Computed values

Crystal  Space group  Case  Theory  Remark  Result  experimental value
ZrWN2 (zirconium tungsten nitride)  P-6m2  -  MS2  -  theoretical band gap 0.00 eV  -
lithium gallate  P4/mmm  -  DFT (PBE)  -  a-axis length 3.000 Å; c 3.848 Å; theoretical density 5.210 g/cm^3; mean nearest-neighbor separation 1.924 Å  LiGaO2 (orthorhombic, class 2mm, Pna21): density = 4.19 g/cm³
CoNi3Si2  P-3m1  -  SCAN  doubtful: it includes the strain energy of another functional's geometry  formation energy -0.46 eV atom⁻¹  -
orthorhombic tridymite (SiO2)  C2221  -0.75% uniaxial strain along [100]  DFT (PBE)  -  V/N 15.5 Å³ per atom  unstrained SiO2 (C2221): volume = 15.08 Å³/atom (diffraction)
ScSbO4  I41/amd  -  DFT-LDA  without LO-TO splitting  ω_max(Γ) 812 1/cm  -
MoReS4 (molybdenum rhenium sulfide)  -  nanosheet, uniaxial ε = +1% along the shortest lattice translation  DFT (PBEsol)  -  lowest zone-center optical phonon frequency (negative if imaginary) 107.1 1/cm  -
PbSi5C4Ge2  Pmm2  -  DFT (PBEsol)  doubtful: the average over energy may be far from the value at the Fermi level itself, and can even change the other way  D(E) averaged from about 0.4 eV below to about 0.4 eV above E_F 0.145 states/eV per atom  -
sodium lanthanum titanate  I-42m  P = 2 GPa  DFT (PBEsol)  -  (V − V_0)/V_0 -1.065 %  -
ZnSnO3  C2/m  +3.6% uniaxial strain along [010]  DFT (PBE)  doubtful: it includes the strain energy of another functional's geometry  E(ε) − E(0) -0.899 meV atom⁻¹  -
ZnGeAl  P4mm  -  DFT (PBE)  -  D(E) averaged from about 0.2 eV below to about 0.2 eV above E_F 0.400 states/eV per atom; average Fermi velocity 11.06 10⁵ m/s  -
ordered PtNiGe0.5Si1.5  Pm  (001)-plane biaxial strain: +1.6%  r2SCAN meta-GGA  -  D(E) averaged from about 0.2 eV below to about 0.2 eV above E_F 0.214 states/eV per atom  -
SrAl2HfO6 (strontium aluminum hafnium oxide)  P4/mmm  -  PBE+U  -  theoretical smallest direct gap 2.795 eV  -
GeSi2  Cm  -  DFT (PBE)  -  minimum distance from Ge to its nearest neighbors 2.410 Å; longest Ge–neighbour distance in the first coordination sphere 2.484 Å  -
ScAlN2  R-3m  -  DFT (PBEsol)  -  CBM effective mass 0.35 m_0  -
intermetallic ReRh  P4/mmm  ε_[110] = +1%, uniaxial  DFT (PBE)  -  ⟨ε_⊥⟩ -0.328 %  -
CsTlCoO2  Cccm  -  r2SCAN meta-GGA  -  net spin moment 0.00 μB/atom  -